compound, space group, system, measured, functional, remark, result
CuAu2GeTe4, I-4, -, -, r²SCAN+rVV10, -, asymmetry parameter of the electric field gradient at Te 0.31
BeCN₂, "I-42d, #122", -, -, r2SCAN meta-GGA, -, ab-plane effective electron mass 1.2 mₑ; c-axis electron effective mass 0.63 mₑ
C18H30O2, P-1, -, -, r²SCAN+rVV10 shifted to the HSE06 gap, -, "n(589 nm) at 54° from the a axis 1.57; refractive index (589 nm, 46° from c) 1.73; n(589 nm) at 49° from the a axis 1.77"
C₃H₈CaNO₇P, "P2₁, #4", -, -, r²SCAN+rVV10, -, "calculated smallest direct band-gap energy Eg,dir 5.48 eV"
Rh₃Fe₂V, "Cmmm, #65", -, -, r2SCAN meta-GGA, -, Vzz at the V nucleus -0.91 ×10²¹ V/m²; asymmetry parameter of the electric field gradient at V 0.52; V NQCC (absolute value) 1.15 MHz; position of the highest-frequency peak in the vanadium NQR spectrum 0.240 MHz
Ca2Ni9Ga, Cmmm, -, -, r2SCAN meta-GGA, -, free-carrier plasma frequency 3.43 eV; Fermi-surface rms average of vF 2.94 ×10⁵ m/s; interconnect figure of merit ρλ 14.2 ×10⁻¹⁶ Ω m²; lowest plasma frequency ωp 3.23 eV; largest principal value of ωp 3.66 eV; figure of merit ρλ along the optimal transport axis 12.3 ×10⁻¹⁶ Ω m²
Mo₄URb₆O₁₈, "C2/c, #15", -, -, r2SCAN meta-GGA, -, mean atomic volume 19.1 A^3/atom
BaHgCdBr6, P312, -, -, r²SCAN+rVV10, -, mean atomic volume 34.0 A^3/atom
Ag₆Ca₅Sr, "P2/m, #10", -, -, r2SCAN meta-GGA, -, ⟨q_Bader⟩(Sr) 1.27 e; ⟨q_Bader⟩(Ca) 1.34 e; ⟨q_Bader⟩(Ag) -1.33 e
SnFe₅, "Cmmm, #65", -, -, r2SCAN meta-GGA, -, intensity reflection coefficient at 450 nm 50 %; intensity reflection coefficient at 550 nm 54 %; intensity reflection coefficient at 633 nm 57 %; intensity reflection coefficient at 650 nm 57 %
NbPdCa₂O₆, "P2₁/m, #11", -, -, HSE06 hybrid DFT, -, calculated electronic band gap 1.58 eV
Ba3Ca2As4, C2/m, -, -, r²SCAN+rVV10, -, dNN(As–As) 2.50 Å; first-neighbor distance r(Ca–As) 2.83 Å; first-neighbor distance r(Ba–As) 3.22 Å
VBaLiF₆, "C2, #5", -, -, r²SCAN+U, -, energy above the hull (EAH) 23 meV/atom; crystallographic density Dx 3.85 g/cm^3
SnGa₃Ir₄Ca₂, "P-4m2, #115", 119Sn Mössbauer spectrum, -, r2SCAN meta-GGA, -, Sn Mössbauer shift δ (w.r.t. CaSnO₃ or SnO₂) 1.60 mm/s; electric quadrupole splitting at the tin nucleus 0.32 mm/s; Vzz at the Sn nucleus -3.84 ×10²¹ V/m²; asymmetry parameter of the electric field gradient at Sn 0.00
Pd5Ag7, C2/m, -, -, r2SCAN meta-GGA, -, free-carrier plasma energy without interband screening 5.86 eV; minimum unscreened plasma energy over polarizations 5.51 eV; negative of the ratio of the real to the imaginary part of the permittivity at 633 nm 0.40; solar energy absorption of an opaque layer 35 %; T_vis of a 10 nm film 30 %; spectral extent of optical hyperbolicity 0.00 eV
DyGdLi₂F₈, "I-4, #82", -, -, r²SCAN shifted to the HSE06 gap, 4f levels left out, direct optical absorption onset E_onset at 1 μm⁻¹ 10.14 eV; calculated absorption onset relative to the band gap 0.04 eV; direct optical absorption onset E_onset at 10 μm⁻¹ 11.69 eV; direct optical absorption coefficient α at λ = 589 nm 0.00 per μm; ideal PCE at 0.5 μm absorber thickness (direct transitions only) 0.0 %
BaAg2ThI8, P-1, -, -, r²SCAN+rVV10, -, ⟨q_Bader⟩(Ag) 0.35 e; ⟨q_Bader⟩(Ba) 1.52 e; ⟨q_Bader⟩(Th) 2.24 e; ⟨q_Bader⟩(I) -0.56 e
Co₄Ge₅, "P2₁/m, #11", -, -, r2SCAN meta-GGA, -, DOS at the Fermi level 0.22 per eV per atom
MoCeBO₆, "P2₁/c, #14", -, "volume = 12.64 Å³/atom (173 K, diffraction)", r²SCAN+U, -, mean atomic volume 12.7 A^3/atom
cesium tetrafluoridobromate(III), "Immm, #71", -, -, r2SCAN meta-GGA, -, energy above the hull (EAH) 0.0 meV/atom; cohesive energy Ec 2.67 eV/atom; crystallographic density Dx 4.07 g/cm^3
Ga₂Mg₃Ca, "C2/m, #12", -, -, r2SCAN meta-GGA, -, free-carrier plasma energy without interband screening 3.94 eV; minimum unscreened plasma energy over polarizations 3.25 eV; lowest plasmon energy 12.09 eV; negative of the ratio of the real to the imaginary part of the permittivity at 633 nm 0.27; solar energy absorption of an opaque layer 37 %; T_vis of a 10 nm film 20 %
iron(IV) fluoride, "P2₁/c, #14", -, -, r²SCAN+U+rVV10, -, electron effective mass m* 3.50 mₑ
Ag₃BrCl₃, "P2₁/m, #11", -, -, r²SCAN+rVV10, -, intensity reflection coefficient at 450 nm 7 %; intensity reflection coefficient at 550 nm 4 %; intensity reflection coefficient at 633 nm 27 %; intensity reflection coefficient at 650 nm 32 %
boron monosulfide, "R3m, #160", -, -, r²SCAN+rVV10, -, mean atomic volume 13.8 A^3/atom